Calculated properties

Within MACE-MPA-0 (machine-learned potential), MgZrAu2Si2 in P-6m2 (remark: without LO-TO splitting) is found to have a highest phonon wavenumber at q = 0 (without LO–TO splitting) of 269 cm-1.
Within PBEsol, TiCoAgCu in P4mm is found to have a formation enthalpy of 0.0 eV/atom.
BaRhSnGe₂ in No. 107 was studied in BEEF-vdW, where its electronic density of states near the Fermi level (within about 0.2 eV) equals 0.390 states/eV per atom.
Within r2SCAN, CuSn₅ in No. 65 (using the AgSn₅ cell parameters) is found to have an electronic density of states near the Fermi level (within about 0.2 eV) of 0.493 states/eV per atom.
Within r2SCAN, TiZrGe in No. 129 is found to have a ρph(300 K) in the ab plane of 44.26 micro-ohm cm, a phonon-induced electrical resistivity in the c direction at 300 K of 72.88 micro-ohm cm, an EPC constant λ of 0.589 and a mean free path of electrons at 300 K of 3.127 nm.
Cu3Au-type MnPt₃ (ε_biax = -1% in the (111) plane) was studied in PBEsol+SOC, where its net spin moment equals 1.0 Bohr magnetons per atom. Experimentally, MnPt3 (Pm-3m) has a net moment of 1.01 μB/atom (give or take 0.08, on a bulk sample).
Within optB88-vdW, CsNaPH in No. 156 (at a pressure of 2 GPa) is found to have an average volume per atom of 24 A^3/atom.
Within r2SCAN, BaMgZn₂Al₂ in No. 164 is found to have a ρλ figure of merit for c-axis transport of 20.53 10⁻¹⁶ Ω m².
PNO in No. 24 (ε_biax = +2% in the (010) plane) was studied in r2SCAN, where its energy relative to the unstrained structure equals 5.246 meV per atom and its average in-plane stress (σxx + σyy)/2 (tensile > 0) equals 3.910 GPa.
Within vdW-DF3-opt2, TiPd2Cu in I4/mmm (on the lattice of HfPd2Cu) is found to have an electronic density of states near the Fermi level (within about 0.2 eV) of 0.525 states/eV per atom and a ⟨vF⟩ of 3.817 10⁵ m/s.
IrGe in P213 was studied in HSE06, where its bulk modulus equals 239 GPa.
Within HSE06, CsCd₂BO₃BrCl in No. 146 is found to have a lowest q = 0 optical phonon frequency ν_opt (minus sign if imaginary) of 25.00 cm-1.